Task: estimate the rev-vdW-DF2 result for Bi2S3 (R-3m) (+1.5% biaxial strain in the (0001) plane).
Answer: energy relative to the unstrained cell 3.281 meV/atom and mean in-plane stress, positive in tension 1.371 GPa

Task: estimate the PBE0@PBE result for ordered PbS0.75Te0.25 (Cm).
Answer: calculated band gap 1.9 eV

Task: estimate the PBEsol result for ordered Ge0.5Si2.5N4 (I-4).
Answer: formation energy -1.0 eV per atom

Task: estimate the LDA result for Zr3O (R32) (-3% uniaxial strain along [11-20]).
Answer: density of states within about 0.4 eV of the Fermi level 0.649 states/eV per atom, energy relative to the unstrained cell 7.056 meV/atom and uniaxial stress, positive in tension -4.095 GPa

Q: What does HSE06@PBE give for KSrI3 (Pm-3m) (at 1.5 GPa)?
A: The calculated band gap is 4.1 eV.

Experimentally, CdSe (P63mc) has a volume of 28.05 Å³/atom (diffraction).
Q: What does PBE give for wurtzite CdSe (P63mc)?
A: The volume is 30 Å³ per atom.

Q: What does PBE give for Fe2Co3Ni3 (Pmmm) (+1.5% biaxial strain in the (001) plane)?
A: The density of states within about 0.2 eV of the Fermi level is 0.824 states/eV per atom, the spin polarisation near the Fermi level is -57.19 % and the largest spin moment on one atom is 2.684 μB.

Q: What does HSEsol give for MoSSe (P-6m2)?
A: The calculated smallest direct gap is 1.388 eV.

Q: What does LDA give for TiSnS4 (P3m1) (remark: doubtful: the gap is so narrow that the bands may be inverted)?
A: The electron effective mass is 0.72 electron masses.

In experiments on CdCr2Se4 (Fd-3m), the saturation moment per atom is 0.849 μB (spinel, single crystal, 4.2 K, flux grown).
Q: What does SCAN give for CdCr2Se4 spinel?
A: The magnetic moment is 0.9 μB per atom.

Task: estimate the LDA result for Fe2Pt3 (R-3m) (-1% biaxial strain in the (0001) plane).
Answer: lattice constant a 2.687 Å, lattice constant c 32.34 Å, density 17.17 g/cm³, mean distance to the nearest neighbour 2.553 Å, shortest distance from Pt to its first shell of neighbours 2.572 Å and longest distance from Pt to its first shell of neighbours 2.841 Å

As measured, CaWO4 (I41/a) has a formation enthalpy of -1645.2 kJ/mol (scheelite, 298.15 K).
Q: What does r2SCAN give for tetragonal CaWO4?
A: The formation energy is -2.9 eV per atom.